DFT-PBE predicts that zinc-blende calcium sulfide has a volume of 31.2 Å³ per atom. In the lab, CaS (Fm-3m) shows a volume of 23.03 Å³/atom (diffraction). DFT-PBEsol predicts that CSi3O8 (P3m1) (remark: doubtful) has a hole mass (harmonic mean over directions) of 1.343 m_e. DFT-PBEsol predicts that VMn5Co4 (No. 123) (remark: doubtful) has a density of states within about 0.2 eV of the Fermi level of 0.931 states/eV per atom, a spin polarisation near the Fermi level of 66.14 % and a largest spin moment on one atom of 2.793 μB. DFT-r2SCAN gives Pb3ZrTi2O9 (No. 6) a calculated smallest direct gap of 2.615 eV. DFT (LDA) gives cesium nickel chloride (CsNiCl3) (No. 166) a largest spin moment on one atom of 1.321 μB. Measurements on CsNiCl3 (P63/mmc) find an ordered moment of 1.05 μB (for Ni, extrapolated to 0 K). DFT-PBE gives Ta6HfSiC4 (P-6m2) an energy of formation of -0.53 eV per atom. DFT-PBEsol gives hcp rhodium (uniaxially strained by +2.4% along [11-20], zero transverse strain) a density of states within about 0.2 eV of the Fermi level of 1.809 states/eV per atom, an energy relative to the unstrained cell of 11.40 meV/atom and a uniaxial stress, positive in tension of 10.51 GPa. PW91 predicts that SrAg4CTe (R3m) (remark: doubtful: it includes the strain energy of another functional's geometry) has an energy of formation of 0.26 eV per atom.